First-principles data

- Ca2PN3 (Cmce): an estimate of Ce³⁺'s light (r²SCAN+U ΔSCF and a learned potential's force constants) estimated Stokes shift of Ce³⁺ 0.31 eV, estimated width of each of Ce³⁺'s two emission bands at 300 K 231 meV
- BaSi(PO4)2 (#12): an estimate of Ce³⁺'s light (r²SCAN+U ΔSCF and a learned potential's force constants) estimated Stokes shift of Ce³⁺ 0.06 eV, estimated width of each of Ce³⁺'s two emission bands at 300 K 98 meV
- Sr2BN2I (#11): an estimate of Ce³⁺'s light (r²SCAN+U ΔSCF and a learned potential's force constants) estimated Stokes shift of Ce³⁺ 0.56 eV, estimated width of each of Ce³⁺'s two emission bands at 300 K 303 meV
- SrSeO3 (Pnma): an estimate of Ce³⁺'s light (PBEsol ΔSCF and a learned potential's force constants) estimated Stokes shift of Ce³⁺ 0.49 eV, estimated width of each of Ce³⁺'s two emission bands at 300 K 283 meV
- Ca2ZrO4 (#55): an estimate of Ce³⁺'s light (PBEsol ΔSCF and a learned potential's force constants) estimated Stokes shift of Ce³⁺ 0.30 eV, estimated width of each of Ce³⁺'s two emission bands at 300 K 235 meV
- CaH2P2O7 (C2/c): an estimate of Ce³⁺'s light (r²SCAN+U ΔSCF and a learned potential's force constants) estimated Stokes shift of Ce³⁺ 0.20 eV, estimated width of each of Ce³⁺'s two emission bands at 300 K 189 meV
- tristrontium silicate (Sr3SiO5) (#140): an estimate of Ce³⁺'s light (r²SCAN+U ΔSCF and a learned potential's force constants) estimated Stokes shift of Ce³⁺ 0.38 eV, estimated width of each of Ce³⁺'s two emission bands at 300 K 254 meV
- Gd(CN2)Cl (#11): an estimate of Ce³⁺'s light (r²SCAN+U ΔSCF and a learned potential's force constants) estimated Stokes shift of Ce³⁺ 0.43 eV, estimated width of each of Ce³⁺'s two emission bands at 300 K 262 meV
- Lu2Zr2O7 (C2/m): an estimate of Ce³⁺'s light (PBEsol ΔSCF and a learned potential's force constants) estimated Stokes shift of Ce³⁺ 0.22 eV, estimated width of each of Ce³⁺'s two emission bands at 300 K 197 meV
- Na2TlGdCl6 (#148): an estimate of Ce³⁺'s light (r²SCAN+U ΔSCF and a learned potential's force constants) estimated Stokes shift of Ce³⁺ 0.14 eV, estimated width of each of Ce³⁺'s two emission bands at 300 K 147 meV
- Ac3Al5O12 (#230): an estimate of Ce³⁺'s light (r²SCAN+U ΔSCF and a learned potential's force constants) estimated Stokes shift of Ce³⁺ 0.29 eV, estimated width of each of Ce³⁺'s two emission bands at 300 K 232 meV
- Ba3Pb2(BO3)3Br (C2221): an estimate of Ce³⁺'s light (r²SCAN+U ΔSCF and a learned potential's force constants) estimated Stokes shift of Ce³⁺ 0.45 eV, estimated width of each of Ce³⁺'s two emission bands at 300 K 265 meV
- CaY2BeO5 (#33): an estimate of Ce³⁺'s light (PBEsol ΔSCF and a learned potential's force constants) estimated Stokes shift of Ce³⁺ 0.31 eV, estimated width of each of Ce³⁺'s two emission bands at 300 K 234 meV
- gadolinium oxycarbonate (Gd2O2(CO3)) (#63): an estimate of Ce³⁺'s light (r²SCAN+U ΔSCF and a learned potential's force constants) estimated Stokes shift of Ce³⁺ 0.34 eV, estimated width of each of Ce³⁺'s two emission bands at 300 K 252 meV
- Sr3Ga3Ge2SbO14 (#150): an estimate of Ce³⁺'s light (PBEsol ΔSCF and a learned potential's force constants) estimated Stokes shift of Ce³⁺ 0.51 eV, estimated width of each of Ce³⁺'s two emission bands at 300 K 298 meV
- GdB2O4(OH) (#4): an estimate of Ce³⁺'s light (r²SCAN+U ΔSCF and a learned potential's force constants) estimated Stokes shift of Ce³⁺ 0.25 eV, estimated width of each of Ce³⁺'s two emission bands at 300 K 218 meV